Task: estimate the HSE06@PBE result for Cd6S5Se (Cm) (+3% biaxial strain in the (001) plane, other dimensions held).
Answer: calculated E_gap 1.8 eV

Q: What does rev-vdW-DF2 give for a two-dimensional crystal of PbO (+2% uniaxial strain along a shortest lattice vector)?
A: The calculated E_gap is 2.6 eV.

In experiments on In0.5Ga0.5N (alloy, wurtzite, P63mc), the band gap is 1.75 eV (film, 295 K, optical absorption).
Task: estimate the r2SCAN+D3(BJ) result for InGaN2 (Cm, No. 8) (-4.5% uniaxial strain along [001]).
Answer: calculated E_gap 0.8 eV

Task: estimate the r2SCAN+rVV10 result for PtPdNi2Si4 (Pm, No. 6).
Answer: calculated E_gap 0.0 eV

As measured, TeO2 (α, P41212) has an optical gap of 3.75 eV.
Task: estimate the PBE0@PBE result for gamma-TeO2 (P212121).
Answer: calculated E_gap 4.8 eV

Task: estimate the DFT (LDA) result for HfSn3S8 (C2/m, No. 12).
Answer: calculated E_gap 0.3 eV

Q: What does DFT-PBEsol give for Mg2CdZnO4 (Pm)?
A: The calculated E_gap is 1.1 eV.

Task: estimate the DFT-PBE result for CaPb2TeO6 (Fm-3m, No. 225).
Answer: calculated E_gap 2.5 eV

Task: estimate the DFT-PBE result for Fe6CoPt (P4/mmm) (+0.5% biaxial strain in the (001) plane).
Answer: calculated E_gap 0.0 eV

Task: estimate the DFT-PBE result for Ca6CoPdTi2O12 (R32, No. 155).
Answer: calculated E_gap 0.0 eV

When HfTiO4 (orthorhombic, Pbcn) is measured, the optical gap is 3.42 eV (film, as deposited, indirect allowed transition, XPS Hf:Ti 0.48:0.52, optical absorption).
Q: What does GLLB-SC give for HfTiO4 (P-4m2, No. 115) (on the lattice of HfZrO4)?
A: The calculated E_gap is 3.8 eV.

Q: What does HSEsol give for In3GaS6 (R3) (-1.5% biaxial strain in the (0001) plane)?
A: The calculated E_gap is 1.3 eV.

Q: What does DFT-HSE06 give for a two-dimensional crystal of Ga2BiSb3Te9 (remark: doubtful: the step to a band edge, which was taken from another method's bands, may not hold here)?
A: The calculated E_gap is 0.6 eV.

Task: estimate the DFT-r2SCAN result for LaBiAl2O6 (R32).
Answer: calculated E_gap 3.2 eV

Task: estimate the DFT-PBEsol result for Cs3Rb (Fm-3m, No. 225) (-1% biaxial strain in the (111) plane).
Answer: calculated E_gap 0.0 eV

Task: estimate the r2SCAN0 result for AgScBi2O7 (I-4m2, No. 119) (at 2.5 GPa) (remark: doubtful: the run may have ended in a false, metastable or unconverged electronic or spin state).
Answer: calculated E_gap 0.0 eV